DFT results

- Ni$_6$CuIn$_5$ (space group No. 187), palladium at the nickel position ($\mathrm{Pd_{Ni}}$), 1 in every 18 substituted: DFT (PBEsol) substitutional energy -0.4 eV
- ferroelectric lithium tantalate, gallium at the tantalum position ($\mathrm{Ga_{Ta}}$), with 25% gallium: SOGGA11-X theoretical max. energy gap near E$_F$ 3.223 eV, theoretical HOMO-LUMO gap 1.712 eV, M$_{tot}$ per cell 2 μ_B, maximum spin magnetic moment on a single atom 0.581 μ_B [measured: undoped LiTaO3 (R3c): band gap 4.8 eV (powder, UV-vis diffuse reflectance)]
- CV2 (space group P-3m1), Sn substituting for V, 1 in 18: MACE-MPA-0 (machine-learned potential) substitutional energy 2.6 eV
- La2Rh (space group R-3m), (11-20) surface, 8.5 Å film: r2SCAN+SOC average DOS within approximately ±0.2 eV of the Fermi level 1.069 states/eV per atom
- Pd$_2$Si (palladium silicide) (space group No. 225), aluminum at the silicon position ($\mathrm{Al_{Si}}$), 1 in every 8 substituted: r2SCAN+SOC average DOS within approximately ±0.4 eV of the Fermi level 0.412 states/eV per atom
- CuNiAl$_3$ (space group No. 63): rev-vdW-DF2 average DOS within approximately ±0.4 eV of the Fermi level 0.396 states/eV per atom
- ZrAgAl (space group Cmcm), (010) surface, 8.0 Å film: DFT (PBEsol) E$_{surf}$ 1.6 J m-2
- Ag$_4$Cu$_3$(001) surface (space group No. 12), 7.5 Å thick film: HISS (remark: doubtful: it includes the strain energy of another functional's geometry) E$_{surf}$ 0.9 J m-2
- InGa5Al2As8 (space group R3m), Pb substituting for Al (site 1 of 2), 1 in 6: DFT-LDA (remark: doubtful: it includes the strain energy of another functional's geometry) substitutional energy 1.9 eV
- PbSnSe$_2$(100) surface (space group No. 129), 4.4 Å thick film: PET-MAD-S 1.6 (machine-learned potential) E$_{surf}$ 0.2 J m-2
- TiSn$_4$S$_9$Se (space group No. 1), neutral sulfur vacancy ($\mathrm{V_{S}}$) (site 5 of 9), 30-atom cell, chemical potentials of the pure elements: rVV10 energy of formation 1.5 eV
- Zr$_5$Si$_3$ (space group No. 69), hafnium at the zirconium position ($\mathrm{Hf_{Zr}}$) (14-fold site), 1 in every 20 substituted: HSE06 hybrid DFT substitutional energy 0.2 eV
- K4BaU3O12 (space group Im-3m), Pu substituting for U, 1 in 6: HSE06 hybrid DFT (remark: doubtful) theoretical max. energy gap near E$_F$ 2.795 eV
- Ta$_4$W$_3$Ir (space group No. 47), zirconium at the tantalum position ($\mathrm{Zr_{Ta}}$) (next to 2 Ir and 6 W), 1 in every 16 substituted: r2SCAN-L (remark: doubtful: it includes the strain energy of another functional's geometry) substitutional energy 0.4 eV
- TiBi2 (space group Fddd), (100) surface, 7.2 Å film: r2SCAN meta-GGA average DOS within approximately ±0.2 eV of the Fermi level 0.702 states/eV per atom
- CdZn$_2$SeTe$_2$ (space group No. 21): GW (G₀W₀@r2SCAN) theoretical max. energy gap near E$_F$ 0.701 eV, theoretical HOMO-LUMO gap 0.701 eV